Computed values

We ran LDA on HfNb2P (hafnium niobium phosphide) [Cmcm] (under an applied pressure of 5 GPa) and found that its mean density of states in a window of roughly ±0.2 eV centred on EF is 0.469 states/eV per atom. We ran WC on PbGeSi [P-3m1] (remark: doubtful) and found that its mean density of states in a window of roughly ±0.2 eV centred on EF is 0.509 states/eV per atom. When CuAlOSe [P4/nmm] (at 0.5 GPa) is calculated with HSE03, the mean density of states in a window of roughly ±0.2 eV centred on EF is 0.137 states/eV per atom. When BaSr2Zn4 intermetallic [Immm] is calculated with PBEsol, the mean density of states in a window of roughly ±0.2 eV centred on EF is 0.826 states/eV per atom. We ran PBEsol on dibismuth triselenide (Bi2Se3) [R-3m] (remark: doubtful: the average over energy may be far from the value at the Fermi level itself, and can even change the other way) and found that its mean density of states in a window of roughly ±0.2 eV centred on EF is 0.244 states/eV per atom. When ordered ScTe0.5S0.5 [R-3m] (lattice fixed to that of Y2TeS) is calculated with PBEsol, the mean density of states in a window of roughly ±0.2 eV centred on EF is 0.534 states/eV per atom and the Fermi-surface average of vF is 2.375 10⁵ m/s. When TaCoNiPt [F-43m] is calculated with HSE06, the mean density of states in a window of roughly ±0.2 eV centred on EF is 0.445 states/eV per atom and the Fermi-surface average of vF is 3.763 10⁵ m/s. When Cr2Ga intermetallic [I4/mcm] is calculated with WC, the mean density of states in a window of roughly ±0.2 eV centred on EF is 1.071 states/eV per atom. We ran PBEsol+SOC on FePtSi [P63/mmc] (on the lattice of FeNiSi) and found that its mean density of states in a window of roughly ±0.2 eV centred on EF is 0.888 states/eV per atom, its highest spin magnetic moment among all atomic sites is 0.173 Bohr magnetons and its max. abs. orbital moment on a single atom is 0.015 Bohr magnetons. When V2CO [P63/mmc] is calculated with MS-B86bl, the mean density of states in a window of roughly ±0.2 eV centred on EF is 0.539 states/eV per atom. We ran HSE03 on SrNbB4 (strontium niobium boride) [P6/mmm] and found that its mean density of states in a window of roughly ±0.2 eV centred on EF is 0.257 states/eV per atom. We ran HSE06 on ordered In0.5Ga0.5Bi [I-42d] and found that its mean density of states in a window of roughly ±0.2 eV centred on EF is 0.022 states/eV per atom. We ran LAK on Cr3Sn intermetallic [Pm-3n] and found that its mean density of states in a window of roughly ±0.2 eV centred on EF is 0.892 states/eV per atom. When V7Sn [I4/mmm] is calculated with r2SCAN+SOC, the mean density of states in a window of roughly ±0.2 eV centred on EF is 1.161 states/eV per atom. When In3As2Sb [Immm] ((001)-plane biaxial strain: +2%) is calculated with LDA, the mean density of states in a window of roughly ±0.2 eV centred on EF is 0.557 states/eV per atom, the strain energy is 5.073 meV/atom and the half-trace of the in-plane stress tensor (compression negative) is 1.718 GPa. When Al5SeP4 [R-3m] is calculated with r²SCAN, the mean density of states in a window of roughly ±0.2 eV centred on EF is 0.116 states/eV per atom. When Cd7Cu intermetallic [Cmmm] is calculated with r2SCAN-L, the mean density of states in a window of roughly ±0.2 eV centred on EF is 0.285 states/eV per atom. We ran MS2 on Sr2Au6In intermetallic [Fm-3m] (remark: doubtful) and found that its mean density of states in a window of roughly ±0.2 eV centred on EF is 0.246 states/eV per atom. We ran vdW-DF-cx on Ca2W2N5 [C2/m] (+4.5% shear strain between [010] and [001]) and found that its mean density of states in a window of roughly ±0.2 eV centred on EF is 0.185 states/eV per atom. We ran PBEsol on RbIn2TiCl6 (rubidium indium titanium chloride) [R3] ((0001)-plane biaxial strain: -0.75%) and found that its mean density of states in a window of roughly ±0.2 eV centred on EF is 0.660 states/eV per atom, its spin polarization near the Fermi level is 100 %, its highest spin magnetic moment among all atomic sites is 0.873 Bohr magnetons, its strain energy is 0.213 meV/atom and its half-trace of the in-plane stress tensor (compression negative) is -0.164 GPa. When AlB2-type CrB2 [P6/mmm] (+1% biaxial strain in the (0001) plane) is calculated with BLYP+SOC, the mean density of states in a window of roughly ±0.2 eV centred on EF is 0.907 states/eV per atom, the highest spin magnetic moment among all atomic sites is 0.604 Bohr magnetons and the max. abs. orbital moment on a single atom is 0.021 Bohr magnetons. In the lab, unstrained CrB2 (hexagonal C32 (AlB2-type), P6/mmm) shows an ordered moment of 0.5 μB (single crystal, for Cr, neutron scattering). We ran GW (G₀W₀@PBEsol) on VRh [P4/mmm] and found that its mean density of states in a window of roughly ±0.2 eV centred on EF is 1.032 states/eV per atom and its Fermi-surface average of vF is 4.353 10⁵ m/s. We ran LDA on Ti5Ga intermetallic [Cmmm] (lattice fixed to that of Ti5Sn) and found that its mean density of states in a window of roughly ±0.2 eV centred on EF is 1.454 states/eV per atom. When Nb5CoSi2 (niobium cobalt silicide) [P-4m2] is calculated with LAK, the mean density of states in a window of roughly ±0.2 eV centred on EF is 0.644 states/eV per atom. When Ni5Si [P-62m] (+0.75% uniaxial strain along [11-20]) is calculated with PBEsol, the mean density of states in a window of roughly ±0.2 eV centred on EF is 1.244 states/eV per atom, the strain energy is 0.413 meV/atom and the σ (uniaxial, tension positive) is 1.695 GPa. We ran r²SCAN on TiIr2Ni intermetallic [I-4m2] (lattice fixed to that of TiCo2Ni) and found that its mean density of states in a window of roughly ±0.2 eV centred on EF is 1.076 states/eV per atom, its Fermi-surface average of vF is 2.224 10⁵ m/s, its spin polarization near the Fermi level is 7.80 % and its highest spin magnetic moment among all atomic sites is 0.051 Bohr magnetons. We ran rev-vdW-DF2 on PdAgBr6 (palladium silver bromide) [C2/m] ((001)-plane biaxial strain: +1.5%) and found that its mean density of states in a window of roughly ±0.2 eV centred on EF is 0.357 states/eV per atom. We ran PBEsol on D019 Fe3Ga ((0001)-plane biaxial strain: -1%) and found that its mean density of states in a window of roughly ±0.2 eV centred on EF is 0.796 states/eV per atom, its spin polarization near the Fermi level is 14.80 %, its highest spin magnetic moment among all atomic sites is 2.116 Bohr magnetons, its strain energy is 3.093 meV/atom and its half-trace of the in-plane stress tensor (compression negative) is -3.983 GPa. In experiments on unstrained Fe3Ga (Fm-3m), the ordered moment is 2.5 μB (for Fe). When Ge3S5Te [P3m1] is calculated with r2SCAN+rVV10, the mean density of states in a window of roughly ±0.2 eV centred on EF is 0.243 states/eV per atom. We ran LDA on Sr2RhCoSi2 (strontium rhodium cobalt silicide) [P-4m2] ((001) biaxial strain, ε∥ = +3.6%, ε⊥ = 0) and found that its mean density of states in a window of roughly ±0.2 eV centred on EF is 0.777 states/eV per atom. We ran r²SCAN on TiV2CrC4 (titanium vanadium chromium carbide) [R3m] (remark: doubtful: a missing or small moment may come from starting with too little spin, or none) and found that its mean density of states in a window of roughly ±0.2 eV centred on EF is 0.492 states/eV per atom. We ran r2SCAN+SOC on A15 Ti3Ir [Pm-3n] ([001] axis strained uniaxially by +1%) and found that its mean density of states in a window of roughly ±0.2 eV centred on EF is 1.241 states/eV per atom, its strain energy is 0.141 meV/atom and its σ (uniaxial, tension positive) is 0.412 GPa.